Calculated properties

formula	symmetry	experimental value	theory	result
ZnMnF5	P21/c, no. 14	-	r²SCAN+U shifted to the HSE06 gap	refractive index for 589 nm light polarised parallel to the c-axis 1.50; refractive index n along [010] at λ = 589 nm 1.62; n(589 nm) for E ⊥ bc 1.62
NiIrSe4	P2/m, no. 10	-	r²SCAN+rVV10	wavelength at the reflectance minimum 410 nm; dip reflectance 38 %
delafossite LaCuO2	R-3m, no. 166	-	r2SCAN	O 2p electron count per atom (filled states) 4.9; VBM-referenced center of mass of the occupied O 2p partial DOS -3.08 eV
FePd6Au	P4/mmm, no. 123	-	r2SCAN	imaginary part of the interband dielectric function at 3 eV 11; imaginary part of the interband dielectric function at 5 eV 5.0
manganese bismuth telluride	C2/m, no. 12	Bi2MnTe4 (R-3m): band gap 0.17 eV (single crystal, 30 K, infrared interband onset)	r²SCAN+rVV10	calculated bandgap energy 1.00 eV
ZnCr2O6	C2/m, no. 12	-	HSE06	magnitude of the largest Cr magnetic moment within atomic spheres 0.82 μ_B; magnitude of the largest O magnetic moment within atomic spheres 0.12 μ_B
Ti3VIr	Pm-3m	-	r2SCAN	calculated E_g^SOC 0.00 eV
C20H10O4	P-1	-	r²SCAN+rVV10	atomic volume 10.0 Å^3/atom